ordered Al0.125In0.875Se [Cm]
functional: r2SCAN+D3(BJ)
mean atomic volume: 29.0 Å³/atom

TaSn2 [P6_422]
functional: PET-MAD-S 1.6 (machine-learned potential)
mean atomic volume: 20.5 Å³/atom
lab value: TaSn2 (Fddd): volume 22.04 Å³/atom (diffraction)

SrCoSi [P4/nmm]
functional: DFT (PBEsol)
mean atomic volume: 21.9 Å³/atom

CoNi3Cu4 [R3m]
functional: DFT (PBEsol)
mean atomic volume: 10.8 Å³/atom

MgMnTeSe [Pmm2]
functional: SCAN+rVV10
mean atomic volume: 28.7 Å³/atom

AgS2TaO7 [Cmcm]
functional: HSE06+D3
mean atomic volume: 14.2 Å³/atom

ZnSn3Te4 [P4/mmm]
functional: DFT (PBEsol)
mean atomic volume: 29.1 Å³/atom

TaNb3W3 [Cmcm]
functional: DFT (PBEsol)
remark: doubtful: it relaxed to a cell whose proportions differ from the given one's by over 8%
mean atomic volume: 16.6 Å³/atom

CdSnAs2 [Fdd2]
functional: MS-PBEl
mean atomic volume: 28.9 Å³/atom

Zr6FeGa2 [P-62m]
functional: PET-OMat-S (machine-learned potential)
mean atomic volume: 19.9 Å³/atom

Ta2RuCo3Ni2 [Cmmm]
functional: DFT (PBEsol)
mean atomic volume: 12.2 Å³/atom

Lu5Ir2 [C2/c]
functional: DFT (PBEsol)
mean atomic volume: 23.5 Å³/atom
lab value: volume 23.72 Å³/atom (diffraction)

MgYCuP2 [P3m1]
functional: DFT (PBEsol)
mean atomic volume: 18.4 Å³/atom

Pd5PtAl2 [I4/mmm]
functional: MACE-MPA-0 (machine-learned potential)
mean atomic volume: 15.1 Å³/atom

hexagonal close-packed Y
functional: PET-OMat-S (machine-learned potential)
mean atomic volume: 32.9 Å³/atom
lab value: volume 33.01 Å³/atom (diffraction)

BaAgAl2 [C2/m]
functional: PET-OMAD-S (machine-learned potential)
mean atomic volume: 25.8 Å³/atom

CuAuAl2Se4 [I-4]
functional: WC
mean atomic volume: 23.1 Å³/atom

ordered YCd0.5Mg0.5AsO [P-4m2]
functional: DFT (PBEsol)
mean atomic volume: 18.1 Å³/atom

CaTiS3 [I4/mcm]
functional: MACE-MPA-0 (machine-learned potential)
mean atomic volume: 20.5 Å³/atom

CrMn2Ga [P4/mmm]
functional: r2SCAN meta-GGA
remark: doubtful
mean atomic volume: 14.5 Å³/atom

Hf2CoRh [P4/mmm]
functional: DFT (PBEsol)
mean atomic volume: 15.9 Å³/atom

LiYCu2P2 [P-3m1]
functional: PET-OMAD-S (machine-learned potential)
mean atomic volume: 14.5 Å³/atom

Co2NiPt3Cu8 [C2]
functional: DFT (PBEsol)
mean atomic volume: 12.1 Å³/atom

Au2PdSn [I-4m2]
functional: r2SCAN+SOC
mean atomic volume: 17.7 Å³/atom